CuAu-ordered InGaSb2 (space group P-4m2) was studied in PET-OMat-S (machine-learned potential), where its isotropic shear modulus μ (Hill approximation) equals 21.17 GPa, its Young's modulus (Voigt–Reuss–Hill average) equals 53.72 GPa, its ΔH_mix relative to InSb (F-43m) and GaSb (F-43m) equals 14.48 meV atom⁻¹, its Voigt-Reuss-Hill Poisson ratio ν_VRH equals 0.269, its isotropic aggregate VP equals 3.538 km s⁻¹ and its speed of sound (shear waves, polycrystal) equals 1.990 km s⁻¹.
In the lab, CdS (F-43m) shows a = 5.832 Å (X-ray diffraction). Within DFT-PBEsol, cubic CdS (space group F-43m, no. 216) is found to have a unit-cell parameter a of 5.837 Å.
Within DFT-PBE, tantalum vanadium nitride (TaVN2) (space group P-6, no. 174) (remark: doubtful) is found to have a density of states within about 0.4 eV of the Fermi energy of 0.251 states/eV per atom.
Within PBE+D3(BJ), neutral sulfur on the tellurium site in Zr2S2SeTe (space group P3m1, no. 156) (24-atom simulation cell) is found to have a mean radial shift ⟨Δr⟩ of the defect's first neighbours (negative if inward) of -0.105 Å and a maximum host-atom displacement of 0.255 Å.
The (001) surface plane of copper titanium sulfide (Cu4TiS4) (space group I-42m, no. 121) (d_slab = 5.2 Å) was studied in DFT-PBEsol, where its ionization potential (IP) equals 4.97 eV.
tungsten molybdenum nitride (W2MoN3) (space group P1, no. 1) was studied in DFT (r2SCAN), where its density of states within about 0.4 eV of the Fermi energy equals 0.526 states/eV per atom.
A sheet of GeS was studied in DFT-PBE, where its unit-cell parameter a equals 3.669 Å, its cell parameter along the b axis equals 4.409 Å and its thickness between the outermost atoms equals 2.554 Å.
Within rev-vdW-DF2, Al substituting for Ge in GeSb2Te4 (space group R-3m) (1 in 4) (remark: doubtful: it includes the strain energy of another functional's geometry) is found to have an energy of substitution of -0.75 eV.
Within DFT (r2SCAN), a nitrogen dopant on an oxygen site (site 2 of 3) in sodium lanthanum zirconium oxide (NaLaZr2O6) (space group Imm2, no. 44) (1 out of 18) is found to have a unit-cell parameter a of 5.776 Å, a cell parameter along the b axis of 8.177 Å, a c-axis lattice parameter of 5.768 Å, an average distance from the dopant site to its 2 nearest neighbors of 2.156 Å and a relative change in volume per atom of 0.759 %.
Sn3GeAsS2Cl (space group Pm, no. 6) was studied in DFT (LDA), where its formation energy equals -0.44 eV per atom.
PbSiGe2 (space group P3m1, no. 156) was studied in DFT-PBEsol, where its unit-cell parameter a equals 4.170 Å, its c-axis lattice parameter equals 6.921 Å, its crystallographic density Dx equals 6.062 g cm⁻³, its average distance from each atom to its closest neighbor equals 2.492 Å and its minimum interatomic distance equals 2.413 Å.
Within MACE-MPA-0 (machine-learned potential), GeSiCSn(11-20) (space group P3m1, no. 156) (d_slab = 5.6 Å) is found to have a surface formation energy of 0.97 J m-2.